Simulation summary

L10 TiGa (P4/mmm, #123) by DFT-PBEsol => V/N 15.2 Å^3/atom
Sc7GaN8 (R-3m, #166) by PET-OMat-S (machine-learned potential) => G_Hill 121.9 GPa, Young's modulus (Voigt–Reuss–Hill average) 303.3 GPa, stiffness matrix element C11 393.3 GPa, stiffness matrix element C12 114.2 GPa, stiffness matrix element C13 88.80 GPa, stiffness matrix element C33 407.4 GPa
Cr4AlSnC2 (P-6m2, #187), +2.4% biaxial strain in the (0001) plane, other dimensions held by DFT-PBEsol => average nearest-neighbor distance 2.180 Å, shortest bond length from C to its first coordination sphere 1.980 Å, d_max from C to its first coordination shell 1.989 Å
AlBNSb (Pmm2, #25) by PET-OMat-S (machine-learned potential) (remark: without LO-TO splitting) => maximum zone-center phonon frequency (no LO-TO splitting) 888 cm⁻¹
Bi2RuFeO6 (C2/m, #12), at 3 GPa by DFT-PBEsol => average DOS within approximately ±0.2 eV of the Fermi level 0.616 states/eV per atom, spin polarization around the Fermi energy -31.74 %, largest atomic spin magnetic moment 2.841 μB
Ga2InP2As (P3m1), at 6 GPa by GW (G0W0 from LDA) => calculated minimum direct band gap 0.891 eV
GaN (P-6m2, #187) by AM05 => V/N 9.9 Å^3/atom [expt.: GaN (P63mc): volume = 11.52 Å³/atom (diffraction)]
In2TeSe, nanosheet, -1% biaxial strain in its plane by hybrid DFT (HSE06) => calculated minimum direct band gap 2.114 eV
HgCl (I4/mmm, #139) by DFT (LDA) => average electron effective mass 0.51 m_0
InGaAs2 (P3m1, #156) by PET-MAD-S 1.6 (machine-learned potential) (remark: without LO-TO splitting) => maximum zone-center phonon frequency (no LO-TO splitting) 242 cm⁻¹
FeCoPt (P3m1, #156) by DFT-PBEsol (remark: doubtful) => average DOS within approximately ±0.2 eV of the Fermi level 1.187 states/eV per atom, spin polarization around the Fermi energy -65.03 %, largest atomic spin magnetic moment 2.694 μB
NaCl-type YSb by optB86b-vdW => average DOS within approximately ±0.2 eV of the Fermi level 0.144 states/eV per atom, G_Hill 37.08 GPa, Young's modulus (Voigt–Reuss–Hill average) 93.18 GPa, stiffness matrix element C11 159.3 GPa, stiffness matrix element C12 15.99 GPa, stiffness matrix element C44 23.06 GPa